DFT results

| crystal | space group | case | functional | volume [Å³ per atom] | experimental value |
|---|---|---|---|---|---|
| ZnNbF6 | Fm-3m | - | DFT-PBEsol | 16 | - |
| monoclinic Ge2TeS3 | #5 | - | hybrid DFT (HSE06) | 28 | - |
| IrRh2Fe3Pt2 | Fmmm | - | DFT-PBEsol | 13 | - |
| PbSiAs2 | I-42d | - | mBEEF | 25 | - |
| monoclinic C28H32HgO9 | #5 | - | rVV10 | 9 | - |
| rhombohedral In3Al2P5 | #160 | -2% equibiaxial strain in (11-20) | PET-OMat-S (machine-learned potential) | 23 | - |
| rhombohedral W2As2Se | #166 | - | rev-vdW-DF2 | 18 | - |
| orthorhombic Ti2V2CN3 | #65 | +1.2% strain applied along the [001] axis | GFN1-xTB (tight binding) | 8 | - |
| tetragonal Cs2KYBr6 | #123 | P4/mmm ordering, 67% unlike pairs | hybrid DFT (HSE06) | 42 | - |
| orthorhombic Ge3SeTe2 | #59 | +2.4% strain applied along the [100] axis | BEEF-vdW | 28 | - |
| monoclinic C18H10Br2O2S2 | #14 | - | rVV10 | 11 | - |
| monoclinic Cs2NiRhS4 | #13 | - | hybrid DFT (HSE06) | 22 | - |
| tetragonal AgAuGa2Se4 | #82 | +2.25% strain applied along the [100] axis | SevenNet-l3i5 (machine-learned potential) | 26 | - |
| GeSi5 | C222 | - | GFN1-xTB (tight binding) | 22 | - |
| trigonal CoNi2 | #164 | - | WC | 10 | - |
| tetragonal CsCu2P | #141 | - | MACE-MPA-0 (machine-learned potential) | 31 | - |
| tetragonal Ru4Pd4Ni | #139 | - | MACE-MPA-0 (machine-learned potential) | 14 | - |
| orthorhombic copper molybdate | #63 | +1.6% strain applied along the [100] axis | DFT-PBEsol | 13 | unstrained CuMoO4 (P-1): volume 11.13 Å³/atom (diffraction) |
| tetragonal PdCuSn4 | #123 | - | hybrid DFT (HSE06) | 23 | - |
| Zr2CoGe2 | C2/m | at 10 GPa | DFT-PBEsol | 16 | - |
| Sc3RuCoGa4 | P-6 | -2.4% biaxial strain in the (0001) plane | SevenNet-l3i5 (machine-learned potential) | 16 | - |
| trigonal Ni7Ge2Si2 | #156 | - | SevenNet-l3i5 (machine-learned potential) | 12 | - |
| Ge2Ga2S5 | P-3m1 | - | rev-vdW-DF2 | 19 | - |
| rhombohedral Mg2LaTaO6 | #148 | - | PET-MAD-S 1.6 (machine-learned potential) | 13 | - |
| PdPbI6 | R-3m | -0.75% biaxial strain in the (0001) plane | DFT (r2SCAN) | 42 | - |
| orthorhombic Cu2In3Sn | #65 | - | PET-OMAD-S (machine-learned potential) | 21 | - |
| monoclinic Ag5Se2Cl | #12 | +1.6% equibiaxial strain in (001) | PET-OMat-S (machine-learned potential) | 22 | - |
| hexagonal Zr4GaSiC2 | #187 | - | DFT (r2SCAN) | 17 | - |
| CrNi3Te4 | R3m | spins 120° spiral | DFT (LDA) | 21 | - |
| monoclinic MgGa2SiAs4 | #5 | - | SG4 | 23 | - |
| trigonal In3Se2S | #156 | at 6 gigapascals | MACE-MPA-0+D3(BJ) (machine-learned potential) | 25 | - |
| orthorhombic HfGeSeTe3 | #36 | - | PET-OMat-S+D3(BJ) (machine-learned potential) | 27 | - |